SrAgGa3 (Fmm2); DFT (r2SCAN); cell volume per atom: 21.3 Å³/atom
NbSSe₃W (No. 156), under an applied pressure of 8 GPa; r2SCAN+D3(BJ); unit-cell edge length a: 3.259 Å; cell parameter along the c axis: 11.98 Å; ρ: 8.217 g/cc; ⟨d_NN⟩: 2.491 Å; shortest S–neighbor distance in the first coordination shell: 2.403 Å; longest S bond length in the first coordination shell: 2.403 Å
InGa4N5 (I-4m2); GW (G0W0@r2SCAN); theoretical direct band gap: 2.097 eV; vs experiment: InGa4N5 (alloy, P63mc): band gap = 2.58 eV (film, 51 nm, band-edge photoluminescence peak)
AsB₂Sb (No. 115), under +1.5% shear between [100] and [001]; DSH; theoretical direct band gap: 1.395 eV
barium tungsten sulfide (BaW₂S₆) (No. 12); HISS+SOC; theoretical band-gap energy: 1.58 eV
Ca₂PdNiZn intermetallic (No. 44), (001) biaxial strain, ε = -1.5%; PET-OMat-S (machine-learned potential); frequency of the lowest Γ-point optical mode (negative values denote imaginary frequencies): 99.18 cm-1
TaAu₅ intermetallic (No. 12); hybrid DFT (HSE06); cell volume per atom: 17.6 Å³/atom
yttrium oxyselenide (No. 164), uniaxial strain ε = -1% along [112̄0]; TASK; theoretical direct band gap: 3.995 eV
LaPtIn₃ intermetallic (No. 107); rVV10 (remark: doubtful: it includes the strain energy of another functional's geometry); E_f: -0.55 eV/atom
Mg₂PbS₂Se₂Sn (No. 8); DFT (r2SCAN); cell volume per atom: 23.2 Å³/atom
Ge₅Si (No. 44); hybrid DFT (HSE06); theoretical direct band gap: 1.264 eV
mercury tin zinc selenide (HgSn₂ZnSe₄) (No. 12); SevenNet-l3i5 (machine-learned potential) (remark: doubtful: it relaxed to a cell whose proportions differ from the given one's by over 8%); E_f: -0.33 eV/atom
lanthanum cobalt iridium germanide (La₄CoIr₃Ge₄) (No. 121); DFT (r2SCAN); E_f: -0.81 eV/atom
WCu₂Al intermetallic (No. 99); rMGGAC; DOS within ~0.2 eV of E_F: 0.382 states/eV per atom; average v_F: 5.130 10⁵ m/s
HfZrMoIr intermetallic (No. 99); DFT (r2SCAN); frequency of the lowest Γ-point optical mode (negative values denote imaginary frequencies): 98.99 cm-1
MgInCu intermetallic (No. 129); DFT (r2SCAN); cell volume per atom: 18.9 Å³/atom
In2BNP2 (Cm); DFT (r2SCAN) (remark: without LO-TO splitting); maximum zone-center phonon frequency (no LO-TO splitting): 923 cm-1
magnesium cadmium zinc oxide (Mg₂CdZnO₄) (No. 99); DFT (PBEsol) (remark: without LO-TO splitting); maximum zone-center phonon frequency (no LO-TO splitting): 562 cm-1
Cd₃S₂Te₄Zn₃ (No. 156); Stillinger-Weber (force field); stiffness matrix element C44: 23.39 GPa; Hill-averaged Poisson ratio: 0.309; longitudinal acoustic velocity (polycrystalline average): 3.969 km/s; transverse elastic wave velocity in the polycrystal: 2.086 km/s; Debye characteristic temperature from elastic data: 229.2 K
rutile tin dioxide; r2SCAN+D3(BJ)-ATM; energy relative to the Pnma phase: -167.2 meV/atom
silver(II) oxide (No. 131); MS-B86bl; DOS within ~0.2 eV of E_F: 0.417 states/eV per atom; average v_F: 3.774 10⁵ m/s
kesterite copper zinc germanium sulfide (No. 82), (100) biaxial strain, ε = +1%; hybrid DFT (HSE06); cell parameter along the c axis: 10.67 Å; ρ: 4.277 g/cc; ⟨d_NN⟩: 2.280 Å; shortest S–neighbor distance in the first coordination shell: 2.245 Å; longest S bond length in the first coordination shell: 2.350 Å; out-of-plane strain ε_⊥ for the (100) orientation: -1.167 %; vs experiment: unstrained Cu2ZnGeS4 (I-4): a = 5.342, c = 10.51 Å (X-ray diffraction); unstrained Cu2ZnGeS4 (orthorhombic, Pmn21): density = 4.34 g/cm³
Mg3HgTe4 (R3m); hybrid DFT (HSE06); theoretical band-gap energy: 1.46 eV
lanthanum lutetium scandium oxide (La₂LuScO₆) (No. 14); DFT (PBEsol); frequency of the lowest Γ-point optical mode (negative values denote imaginary frequencies): 79.27 cm-1; one-third of the trace of the high-frequency dielectric tensor: 4.932; zero-frequency electronic refractive index (directional average): 2.221
barium magnesium thallium chloride (BaMgTl₂Cl₆) (No. 148); hybrid DFT (HSE06); stiffness matrix element C13: 13.85 GPa; stiffness matrix element C33: 25.80 GPa; stiffness matrix element C44: 8.77 GPa; Hill-averaged Poisson ratio: 0.334; longitudinal acoustic velocity (polycrystalline average): 2.737 km/s; transverse elastic wave velocity in the polycrystal: 1.365 km/s
scandium magnesium silicide (Sc₂MgSi₂) (No. 127); DFT (PBEsol); room-temperature resistivity: 37.3 μΩ cm
CsCl-type FeV; DFT (LDA); cell volume per atom: 11.1 Å³/atom; vs experiment: volume = 12.32 Å³/atom (diffraction)
zirconium platinum aluminum germanide (Zr₃PtAl₃Ge₂) (No. 189); HSE12s; DOS within ~0.2 eV of E_F: 0.600 states/eV per atom
B2PSb (R3m), -1% uniaxial strain along [11-20]; optB88-vdW; cell volume per atom: 15.0 Å³/atom
Ti₆ZnAl intermetallic (No. 200); BEEF-vdW; cell volume per atom: 16.4 Å³/atom
Ag₄CsKRb₂Se₄ (No. 12), at the lattice parameters of Rb₂CsKAg₄Te₄; SCAN+rVV10; theoretical direct band gap: 0.356 eV
magnesium zinc telluride (MgZnTe₂) (No. 115), (001) biaxial strain, ε = -0.75%; DFT (LDA); cell volume per atom: 29.9 Å³/atom